Within HSE06, Cd4SnGe2SiAs8 in P2 is found to have a calculated minimum direct band gap of 0.68 eV.

CoO(OH) in Pnma, #62 was studied in r2SCAN+U, where its volume per atom equals 7.1 A^3/atom. As measured, CoO(OH) (P63/mmc) has a volume of 7.77 Å³/atom (diffraction).

Within r2SCAN+U, TlCuO in P2_12_12_1, #19 is found to have a magnetic moment of 0.00 μ_B/atom.

Within r2SCAN, Sr6Mg23Bi in Fm-3m, #225 is found to have an αV/3 at room temperature (r2SCAN, full QHA) of 21.9 ppm/K, a degree of cancellation of the positive thermal expansivity contribution by negative-γ phonon modes at room temperature (r2SCAN meta-GGA) of 0.00 % and a (∂P/∂T)_V (high-T limit, r2SCAN) of 1.82 MPa/K.

Within r2SCAN+rVV10, CaPb3Te4 in Pm-3m, #221 is found to have a volume per atom of 33.9 A^3/atom.

Within phonons alone in r2SCAN, at 300 K, Sc3HfN4 in Pm-3m, #221 is found to have an electron MFP at room temperature from r²SCAN of 16.7 nm.

Within r2SCAN, Fe2Co3 in I4/mmm, #139 is found to have a bulk modulus B of 202 GPa.

CaCo5O10 in P1, #1 was studied in r2SCAN+U, where its volume per atom equals 10.2 A^3/atom.

Within r2SCAN+rVV10, ordered Hg0.5Cd0.25Zn0.25S in P-42m, #111 (temperature: 300) is found to have a r2SCAN-BTE phonon thermal conductivity at room temperature, maximised over all directions of 1.19 W/m-K, an average lattice thermal conductivity κL at room temperature without isotope scattering (Boltzmann transport equation, r2SCAN) of 1.05 W/m-K, a 4ph share of heat-carrying phonon scattering at room temperature in vdW-corrected r2SCAN of 41 %, a phonon MFP at 50% of cumulative κL at room temperature from the Boltzmann transport equation with r2SCAN of 6.6 nm, a BTE-calculated LTC along the a axis at room temperature using r2SCAN of 1.19 W/m-K and a lattice thermal conductivity along the b axis at room temperature (BTE, r2SCAN) of 1.19 W/m-K.

The (102) surface of CsCu4S3 in P4/mmm was studied in r2SCAN+rVV10, where its work function equals 4.27 eV.

MoB2S4 in R3m, #160 was studied in HSE06, where its calculated VBM–CBM gap equals 1.87 eV.

Within TASK, GaSiAsSe in R3m, #160 is found to have a calculated VBM–CBM gap of 1.86 eV.